formula & space group & lab value & functional & V/N [Å³/atom] \\
\hline
K$_{2}$AgIn$_{3}$Se$_{6}$ & C2/c & volume = 29.69 Å³/atom (293 K, diffraction) & vdW-DF2 & 33.5 \\
wurtzite zinc(II) sulfide & - & volume = 19.81 Å³/atom (diffraction) & optB88-vdW & 20.1 \\
Li2O & Fm-3m & volume = 8.26 Å³/atom (diffraction) & rev-vdW-DF2 & 8.1 \\
double perovskite Ca$_{2}$AlTaO$_{6}$ & - & - & revPBE & 11.6 \\
Ba$_{4}$Ag$_{3}$Ge$_{20}$ & Pm$\bar{3}$n & volume = 23.59 Å³/atom (diffraction) & r²SCANh & 23.7 \\
rock-salt BaO & Fm-3m & - & MACE-MPA-0 (a learned potential that was trained on PBE), at its own relaxed structure and not DFT's & 21.8 \\
hexagonal yttrium indate & P6$_{3}$cm & volume = 13.86 Å³/atom (diffraction) & revPBE & 14.6 \\
CsTmCdTe$_{3}$ & Cmcm & volume = 36.54 Å³/atom (293 K, diffraction) & DFT-HSE06 & 38.0 \\
LiF & Fm-3m & volume = 8.17 Å³/atom (diffraction) & DFT-HSE06 & 8.1 \\
TiMn$_{2}$ Laves phase & - & volume = 13.27 Å³/atom (diffraction) & PBE+D3 & 12.3 \\
β-tripotassium hexafluoroaluminate & I4/m & - & vdW-DF2 & 15.9 \\
rock-salt silver(I) bromide & - & volume = 24.04 Å³/atom (diffraction) & PET-OMat (a learned potential that was trained on PBE), at its own relaxed structure and not DFT's & 24.9 \\
tantalum(V) chloride & C2/m & volume = 26.38 Å³/atom (193 K, diffraction) & HSE06+D3 & 26.1 \\
schafarzikite (FeSb$_{2}$O$_{4}$) & - & volume = 15.60 Å³/atom (diffraction) & r²SCAN+U & 16.0 \\
B2 iron monoaluminide & - & volume = 12.32 Å³/atom (diffraction) & r²SCAN+D4 & 12.4 \\
tetraindium tritelluride & Pnnm & volume = 31.62 Å³/atom (diffraction) & DFT-r2SCAN & 33.2 \\